First-principles data

| Compound | Space group | System | Functional | Remark | Result | experiment |
|---|---|---|---|---|---|---|
| Rb2PbCd2Se4 | C2/m, #12 | - | PET-OMat-S+D3(BJ) (machine-learned potential) | - | softest optical mode frequency at q = 0 (negative if unstable) 34.43 1/cm | - |
| Ni3Rh | Pm-3m, #221 | - | PBEsol+DMFT | - | long-time d-shell moment in the paramagnet (maximum over sites) 0.268 Bohr magnetons; largest instantaneous d-shell moment m_inst 1.228 Bohr magnetons; m*/m_band 1.813 | - |
| ZnSc2ZrN4 | I-4, #82 | - | mBJ | - | orientationally averaged effective hole mass (harmonic average) 2.277 m_e | - |
| ZnSbP | I212121 | on the lattice of ZnAsP | r2SCAN | - | avg. NN distance rNN 2.406 Å; ⟨dNN⟩ (Sb site, 4-fold coordination) 2.562 Å | - |
| Sr4GeTeI2 | P2/m, #10 | -1.5% uniaxial strain along [100] | r2SCAN | - | average volume per atom 38.6 A^3/atom | - |
| ScNb2Si | P4/mmm, #123 | - | PBEsol | doubtful | Fermi-surface average of vF 2.997 10⁵ m/s | - |
| W3Si4 | I4/mmm, #139 | - | PET-OMat-S (machine-learned potential) | - | Hill-averaged shear modulus GH 153.9 GPa; VRH-averaged elastic modulus E 374.9 GPa; c11 342.9 GPa; c12 169.0 GPa; c13 137.1 GPa; c33 426.5 GPa | - |
| AgScPbO4 | I-4, #82 | - | WC | doubtful: it relaxed to a cell whose proportions differ from the given one's by over 8% | formation energy per atom -1.40 eV/atom | - |
| Sr2Sb2O2S3 | C2/m, #12 | -1.2% biaxial strain in the (001) plane | r2SCAN | - | softest optical mode frequency at q = 0 (negative if unstable) -49.97 1/cm; average ε∞ 7.888; isotropically averaged refractive index n(λ → ∞) 2.809 | - |
| RbMg4P2Sb | P4/mmm, #123 | - | HSE06 | - | calculated minimum direct band gap 1.687 eV | - |
| Li2AcBS4 | I-42m | - | r2SCAN+D3(BJ)-ATM | - | average volume per atom 18.7 A^3/atom | - |
| NiCu4 | I4/m | - | r2SCAN | - | average volume per atom 11.2 A^3/atom | - |
| B2NP | P-4m2, #115 | - | GFN1-xTB (tight binding) | - | effective mass of electrons 0.63 m_e | - |
| V2Co3Ni | Cmmm, #65 | at 10 GPa | PET-OMat-S (machine-learned potential) | without LO-TO splitting | highest Γ-point phonon frequency 328 1/cm | - |
| Nb2Pb | I4/mmm, #139 | - | LDA | - | mean density of states in a window of roughly ±0.2 eV centred on EF 0.463 states/eV per atom; Fermi-surface average of vF 4.546 10⁵ m/s; Hill-averaged shear modulus GH 81.39 GPa; VRH-averaged elastic modulus E 209.1 GPa; c11 251.3 GPa; c12 127.9 GPa | - |
| NaHSe | R-3m | - | PBEsol+D3 | - | average volume per atom 18.1 A^3/atom | - |
| MgY2F8 | C2/m | +3% uniaxial strain along [010] | r2SCAN | - | lattice parameter a 9.405 Å; cell parameter along the b axis 7.225 Å; length of lattice vector c 4.511 Å; density ρ 4.068 g/cc; avg. NN distance rNN 2.049 Å; min. Mg–1NN distance 1.892 Å | - |
| Rb2P5N | Fmmm, #69 | - | PBEsol | doubtful: two programs disagree under PBEsol | energy of mixing ΔE_mix (reference states: RbN3 and RbP3, both in space group I4/mcm) 0.096 meV per atom | - |
| TiMo2 | Fd-3m, #227 | - | TPSS | - | average volume per atom 16.8 A^3/atom | - |
| Li2InGaSe4 | I-4 | - | rev-vdW-DF2 | - | formation energy per atom -0.88 eV/atom | - |
| Ba2NH | P-3m1 | - | r2SCAN | without LO-TO splitting | highest Γ-point phonon frequency 694 1/cm | - |
| ordered In0.5Ga0.5N | R-3m, #166 | +1.6% biaxial strain in the (10-10) plane | PBEsol+D3(BJ) | - | calculated minimum direct band gap 0.514 eV | In0.5Ga0.5N (alloy, wurtzite, P63mc): band gap 1.75 eV (film, 295 K, optical absorption) |
| YTiRu2 | P4/mmm | - | PBEsol | - | Debye temperature from elastic wave velocities 365.2 K | - |
| MoRu2RhAl2 | P4mm, #99 | - | WC | - | mean density of states in a window of roughly ±0.2 eV centred on EF 0.571 states/eV per atom | - |
| CuAsTe | P-3m1, #164 | - | HSE06 | - | mean density of states in a window of roughly ±0.2 eV centred on EF 0.253 states/eV per atom | - |
| Ca2PdAu | Fm-3m, #225 | -0.5% biaxial strain in the (110) plane | r2SCAN | - | calculated band gap Eg 0.00 eV | - |
| ordered AuAlSe1.5Te0.5 | C2, #5 | at 2 GPa | PBEsol | doubtful: it relaxed to a cell whose proportions differ from the given one's by over 8% | softest optical mode frequency at q = 0 (negative if unstable) 46.35 1/cm; average ε∞ 11.40; isotropically averaged refractive index n(λ → ∞) 3.376 | - |
| Sn2PtS3Se3 | P3m1 | -2.4% uniaxial strain along [0001] | r2SCAN+rVV10 | - | average volume per atom 22.6 A^3/atom | - |
| In3Al2GaN6 | C2/m, #12 | - | HISS | doubtful | effective mass of electrons 0.31 m_e | - |
| Cd5HgSTe5 | P3m1, #156 | - | r2SCAN | - | orientationally averaged effective hole mass (harmonic average) 0.190 m_e | - |
| ordered Mg1.5Zn0.5SiO4 | R-3m, #166 | - | r2SCAN | - | softest optical mode frequency at q = 0 (negative if unstable) 143.8 1/cm; direction-averaged lattice contribution to the thermal conductivity at 300 K 14.77 W/m-K; phonon thermal conductivity perpendicular to the c-axis at 300 K 14.06 W/m-K; average lattice thermal conductivity of the isotopically pure crystal at 300 K 15.18 W/m-K | - |
| ZnZrTa | Cmme, #67 | on the lattice of MgZrTa | WC | - | mean density of states in a window of roughly ±0.2 eV centred on EF 1.091 states/eV per atom | - |